Simulation summary

Compound & Symmetry & Case & Method & Remark & Result & experimental value \\
\hline
Zn$_{4}$Rh$_{2}$Li$_{3}$ & P-3m1 & - & BEEF-vdW & - & formation energy -0.37 eV atom⁻¹ & - \\
β-Mo$_{3}$Gd$_{2}$O$_{12}$ & P-42$_{1}$m & - & r2SCAN+U & the magnetic order is undecided & max. atomic moment 6.86 μ_B; spontaneous magnetization 0.00 T; magnetic energy difference ΔE = E$_{other}$ − E$_{FM}$ (lowest-energy other order) 0.0 meV per magnetic atom & - \\
TlBO$_{2}$ & P4$_{1}$ & - & r2SCAN & - & shear elastic modulus 14 GPa; elastic modulus 34 GPa & - \\
Zn$_{3}$SeS$_{2}$ & Cc & - & r2SCAN & - & formation energy -0.93 eV atom⁻¹ & - \\
ordered In$_{0.125}$Ga$_{0.875}$As & F-43m & O$_\text{i}$ & r2SCAN, against HSE06's band edges & - & acceptor energy level E$_{A}$ measured from the top of the valence band 1.02 eV; trap depth of the deepest defect level, relative to the nearest band edge 0.03 eV & - \\
TiTl$_{2}$TeO$_{6}$ & R3 & - & the RPA on parting layers (on PBEsol's orbitals, with r2SCAN+rVV10's spacing and relaxation) & - & E$_{exf}$ (RPA) 9.5 meV/Å^2 & - \\
SrIBr & Pnma & - & r2SCAN+rVV10 & - & volumetric mass density 4.93 g/cm3; formation energy with respect to competing phases -16 meV atom⁻¹; cohesive energy E$_{c}$ 3.84 eV atom⁻¹ & - \\
ordered AuGa$_{0.5}$Al$_{0.5}$Se$_{2}$ & I-4 & - & QSGW & - & smallest direct gap from quasiparticle self-consistent GW 1.20 eV & - \\
Mn$_{5}$Ge & Cmmm & - & r2SCAN & - & mean formation energy of a set of vacancies 1.44 eV & - \\
Ag$_{4}$Cu$_{3}$ & I4/mmm & - & r2SCAN+rVV10 & - & average volume per atom 14.5 Å³ per atom & - \\
vysotskite (PdS) & P42/m & interstitial Au & r2SCAN, against HSE06's band edges & - & trap depth of the deepest defect level, relative to the nearest band edge 0.27 eV & - \\
Pd$_{14}$MgSb(101) surface & P4/mmm & - & RPBE & - & RPBE ΔE$_{ads}$(*H) -0.48 eV; RPBE ΔE$_{ads}$(*O) 1.06 eV; RPBE adsorption energy of H relative to that of O -1.54 eV & - \\
MgSi23 & Pm-3n & dilute P solute & r2SCAN & - & dissolution energy of phosphorus -0.21 eV; enthalpy of dissolution per P atom at saturation 1.39 eV; relaxation volume of the P solute -6.0 Å³ & - \\
ordered Sr$_{0.25}$Ca$_{0.75}$O & Pm-3m & - & r2SCAN+rVV10 & - & shear elastic modulus 76 GPa; elastic modulus 186 GPa & - \\
Lu$_{4}$Ba$_{3}$O$_{9}$ & R3 & - & HSE06 & - & average volume per atom 16.2 Å³ per atom & volume = 16.24 Å³/atom (diffraction) \\
RuCd$_{24}$Hg$_{7}$Te$_{32}$ & P-43m & - & r2SCAN+rVV10 & - & average volume per atom 34.5 Å³ per atom & - \\
CuCo$_{4}$Ti$_{3}$ & R-3m & - & r2SCAN & - & lowest formation energy of an A$_{B}$ + B$_{A}$ antisite defect pair 0.35 eV & - \\
AuCu3-type In$_{3}$Y & - & - & LDA & - & bulk modulus B 69 GPa & - \\
MgTe & F-43m & - & r2SCAN & - & formation energy -1.06 eV atom⁻¹ & MgTe (P63mc): formation enthalpy = -208 kJ/mol (powder, tabulated experimental enthalpy) \\
Ba2CdAs2 & Cmc21 & - & a fit to the RPA's screening (on r2SCAN's bands) & - & screening wavenumber 1.17 Å⁻¹ & - \\
SnTi$_{8}$Ca$_{7}$Te$_{8}$O$_{48}$ & P312 & - & r2SCANh & - & average volume per atom 12.8 Å³ per atom & - \\
Pd$_{8}$Te & I4/mmm & - & r2SCAN & - & formation energy -0.13 eV atom⁻¹ & - \\
Cr$_{2}$ZnO$_{4}$ & Fd-3m & - & r2SCAN+U & - & bulk modulus B 199 GPa & bulk modulus = 183.1 GPa (spinel) \\
Zn$_{7}$WSm$_{16}$Sb$_{32}$ & I-42m & - & r2SCAN+rVV10 & - & average volume per atom 26.8 Å³ per atom & - \\
InAsO$_{3}$ & R3m & - & HSE06 & - & calculated direct band gap 4.97 eV & - \\
OsGd$_{2}$ & I4/mmm & - & r2SCAN+rVV10 & - & average volume per atom 25.6 Å³ per atom & - \\
ordered Ba$_{1.5}$Sr$_{0.5}$CaWO$_{6}$(101) surface & P1 & - & r2SCAN & perhaps lowered by a distortion & specific surface energy 1.19 J m⁻² & - \\
Ag$_{2}$S$_{3}$ & Fdd2 & P$_\text{S}$ & the study of a defect (r2SCAN+rVV10, against HSE06's band edges) & - & E$_{f}$(defect) at E$_{F}$ = (E$_{V}$ + E$_{C}$)/2 for the most favorable chemical potentials 1.00 eV & - \\
La5In2Ge & Pbam & - & r2SCAN & - & average volume per atom 31.8 Å³ per atom & - \\
In$_{2}$Sc$_{4}$O$_{9}$ & P-3c1 & - & r2SCAN & - & volumetric mass density 5.09 g/cm3; formation energy with respect to competing phases 39 meV atom⁻¹; cohesive energy E$_{c}$ 6.25 eV atom⁻¹ & - \\
V-phase AlSc$_{2}$Si$_{2}$(301) surface & - & - & r2SCAN & - & specific surface energy 1.45 J m⁻² & - \\
Li$_{2}$C$_{2}$ & Immm & - & r2SCAN & - & elongation ratio of the Wulff shape 1.39; ECS flatness 1.12; area fraction of the dominant facet family in the Wulff shape 60 %; area-averaged γ of the equilibrium crystal shape (ECS) 0.40 J m⁻²; energy of formation for a particle 5 nanometres in size -0.036 eV atom⁻¹; particle sphericity from the Wulff construction 0.83 & - \\